Compound & Symmetry & System & Functional & Remark & Result & experimental value \\
\hline
Hf$_3$S$_4$Se$_2$ & P$\bar{3}$m1, trigonal & - & rev-vdW-DF2 & - & volume per atom 22.9 Å3/atom & - \\
wurtzite InN & P63mc & - & r²SCAN+rVV10 & - & elastic constant C$_{44}$ 49.91 GPa; ν$_{VRH}$ 0.328; empirically predicted hardness H$_V$ 8.404 GPa; polycrystalline longitudinal sound velocity 5.617 km s⁻¹; S-wave velocity of the polycrystalline material 2.843 km s⁻¹; Debye temperature (elastic) 380.3 K & Knoop hardness = 1140 kgf/mm² (wurtzite), Debye temperature = 660 K (calorimetric, fit over narrow temperature range, heat capacity Debye fit); InN (P63mc): C44 = 55 GPa (film, grazing-incidence inelastic x-ray scattering) \\
BaCaHf$_2$O$_6$ (barium calcium hafnium oxide) & Pm, monoclinic & - & PBE & doubtful & hole conductivity effective mass (directional harmonic mean) 1.676 m_0 & - \\
B2 LuMg & Pm-3m & - & PBEsol & - & density of states within about 0.2 eV of the Fermi energy 1.115 states/eV per atom; Fermi-surface average of v$_F$ 3.936 10⁵ m/s & - \\
HfTi$_4$N$_5$ (hafnium titanium nitride) & R$\bar{3}$m, rhombohedral & - & GFN1-xTB (tight binding) & - & frequency of the lowest Γ-point optical mode (negative values denote imaginary frequencies) 81.40 1/cm & - \\
Mg$_3$CTe & Pm$\bar{3}$m, cubic & (001) biaxial strain, ε = -1.6% & PBEsol & - & computed lowest direct band-gap energy E$_{dir}$ 0.546 eV & - \\
Al2PAs & R3m & - & PET-MAD-S 1.6 (machine-learned potential) & - & B$_0$ 73 GPa & - \\
CoNiF$_4$ (cobalt nickel fluoride) & P2$_1$/c, monoclinic & - & SevenNet-l3i5 (machine-learned potential) & - & frequency of the lowest Γ-point optical mode (negative values denote imaginary frequencies) 73.22 1/cm & - \\
AuSbSe$_2$ & P3m1, trigonal & - & PBEsol & - & density 6.950 g/cm³; ⟨d$_{NN}$⟩ 2.580 Å; unit-cell parameter a 4.635 Å; unit-cell edge length c 6.120 Å; ⟨d$_{NN}$⟩ (Se site, 4-fold coordination) 2.684 Å & - \\
Ti-Nb-Co compound Ti$_2$NbCo$_9$ & Cmmm, orthorhombic & [100] axis strained uniaxially by +1.2% & PET-MAD-S 1.6 (machine-learned potential) & - & E(ε) − E(0) 1.568 meV per atom; uniaxial stress (tension positive) 3.646 GPa & - \\
ordered Mg0.5Cd0.5Cl2 & - & 2D form & PBE0 & - & computed electronic band gap 6.51 eV & - \\
SiGe & Imm2, orthorhombic & (001) biaxial strain, ε = +1% & PBEsol & doubtful: the gap is so narrow that the bands may be crossed or inverted & computed lowest direct band-gap energy E$_{dir}$ 0.064 eV & - \\